First-principles data

Formula	Space group	Case	Theory	Remark	Result	experiment
tungsten molybdenum nitride (WMo7N8)	#156	-	RPBE	-	DOS within ~0.4 eV of E_F 0.403 states/eV per atom	-
HfNbTi2O8	Cm	-	DFT (PBEsol)	doubtful	DOS within ~0.4 eV of E_F 0.346 states/eV per atom	-
In3Al3N4P2	#156	-	MS2	-	DOS within ~0.4 eV of E_F 0.070 states/eV per atom	-
yttrium nickel boride (YNi4B)	#191	-	LDA (VWN)	-	DOS within ~0.4 eV of E_F 0.582 states/eV per atom	-
Ti8CN3	P2/m	+4.5% uniaxial strain along [010], other dimensions held	r2SCAN meta-GGA	-	DOS within ~0.4 eV of E_F 0.544 states/eV per atom; strain energy 31.10 meV/atom; uniaxial tensile stress (negative in compression) 17.03 GPa	-
tungsten ruthenium iridium oxide (WRuIr2O8)	#65	-	DFT-LDA	-	DOS within ~0.4 eV of E_F 0.414 states/eV per atom	-
SbB2N3	#156	-	rev-vdW-DF2	-	DOS within ~0.4 eV of E_F 0.103 states/eV per atom	-
YMn6Sn6 intermetallic	#191	-	SCAN	-	DOS within ~0.4 eV of E_F 0.715 states/eV per atom; near-E_F spin polarization -36.47 %; largest local magnetic moment (spin contribution) 3.197 μB	ordered moment = 1.95 μB (single crystal, for Mn, 1.5 K, single-crystal neutron diffraction)